Simulation summary

Calculations on tetragonal Ru2CoAl3 (space group P4/mmm) with HSE12 (remark: without LO-TO splitting) yield a highest zone-center phonon of 393 cm⁻¹.
With LDA, we obtain for orthorhombic BeSnPAs (space group I212121) an electron effective mass of 0.31 electron masses.
Calculations on skutterudite IrSb3 (under biaxial strain of -2.4% in the (111) plane) with PBEsol yield an energy relative to the unstrained cell of 18.81 meV/atom and a mean in-plane stress, positive in tension of -5.180 GPa.
Measurements on PbF2 (Pnma) find a volume of 15.91 Å³/atom (diffraction). With r2SCAN, we obtain for α-PbF2 (space group Pnma) a volume of 16 Å³ per atom.
With r2SCAN, we obtain for orthorhombic ordered In1.5Ga0.5NAs (space group Amm2) (remark: without LO-TO splitting) a highest zone-center phonon of 463 cm⁻¹.
Calculations on BiSb3O8 (space group C2) (+3% biaxial strain in the (001) plane, other dimensions held) with B3LYP yield a theoretical band gap of 3.8 eV.
With LDA, we obtain for Hf2MoPd (space group P4/mmm) a lowest optical phonon at the zone centre (negative if imaginary) of 80.59 cm⁻¹.
With mTASK, we obtain for tetragonal Mn2CoGa (space group P4mm) (constrained to the Mn2CoAl lattice) a density of states within about 0.2 eV of the Fermi level of 0.624 states/eV per atom, a mean Fermi velocity of 3.455 10⁵ m/s, a spin polarisation near the Fermi level of -52.10 % and a largest spin moment on one atom of 3.874 μB.